Computed values

formula	space group	case	experiment	functional	remark	result
Ta$_{6}$GeSi	Pm$\bar{3}$	(110)-plane biaxial strain: -1%	-	r2SCAN meta-GGA	-	density of electronic states g(E) within roughly 0.2 eV on either side of the Fermi level 0.960 states/eV per atom
CsCl-type RbI	Pm$\bar{3}$m	(001)-plane biaxial strain: +2%	RbI (Fm-3m): highest zone-centre phonon 76 cm⁻¹ (film, far-infrared transmission)	PET-MAD-S 1.6+D3(BJ) (machine-learned potential)	without LO-TO splitting	highest optical phonon frequency at Γ 63 cm⁻¹
AgInSe$_{2}$	I4/mcm	-	-	DFT-LDA	doubtful	density of electronic states g(E) within roughly 0.2 eV on either side of the Fermi level 0.031 states/eV per atom
Ni$_{3}$Fe	Fm$\bar{3}$m	-	Ni3Fe (Cu3Au type, Pm-3m): saturation moment per atom 1.2 μB (0 K, ordered state)	DFT (PBE)	-	net spin moment 1.1 μB per atom
Zr$_{3}$Ti$_{4}$N$_{7}$	C2/m	-	-	DFT (PBEsol)	-	E$_{f}$ -1.9 eV/atom
Mg$_{6}$CoNi$_{2}$	P2	(001)-plane biaxial strain: +2%	-	DFT (PBEsol)	-	net spin moment 0.1 μB per atom
InAl$_{2}$GaO$_{6}$	R3	+3% biaxial (0001) strain at constant perpendicular cell length	-	PET-OMAD-S+D3(BJ) (machine-learned potential)	-	E$_{strained}$ − E$_{unstrained}$ 27.99 meV per atom; direction-averaged in-plane stress σ$_{ip}$ (positive for tension) 14.65 GPa
W4SeS7	Cm	-2.4% biaxial strain in the (100) plane	-	GFN1-xTB (tight binding)	-	calculated bandgap energy 1.7 eV
Hg2SeTe	P-4m2	-	-	MACE-MPA-0 (machine-learned potential)	-	volume per atom 34 Å³/atom
ZnCd$_{3}$S$_{4}$	P1	-	-	AM05	-	volume per atom 24 Å³/atom
alpha-Si$_{3}$N$_{4}$	-	(11$\bar{2}$0)-plane biaxial strain: -1.5%	-	GFN1-xTB (tight binding)	doubtful	hole effective mass (harmonic mean over directions) 2.350 m_0
thortveitite-type In$_{2}$Si$_{2}$O$_{7}$	-	constrained to the In$_{2}$Ge$_{2}$O$_{7}$ lattice	-	DFT (PBEsol)	-	calculated bandgap energy 2.1 eV
Co$_{3}$NiSi$_{8}$	C2/m	(001)-plane biaxial strain: +1%	-	DFT (PBE)	-	volume per atom 13 Å³/atom
HfZrTi$_{2}$Re$_{8}$	P3m1	-	-	r2SCAN+rVV10	-	calculated bandgap energy 0.0 eV
In$_{5}$AlN$_{6}$	Cm	+2.25% [100] uniaxial strain	-	DFT (PBEsol)	-	unit-cell parameter a 13.03 Å; b 3.437 Å; lattice parameter c 8.150 Å; crystal density 6.453 g/cc; average nearest-neighbor distance ⟨d$_{NN}$⟩ 2.070 Å; smallest first-neighbour distance of nitrogen 1.898 Å
Ti$_{6}$AlSiC$_{4}$	P$\bar{6}$m2	at 8 gigapascals	-	DFT (PBE)	-	density of electronic states g(E) within roughly 0.4 eV on either side of the Fermi level 0.304 states/eV per atom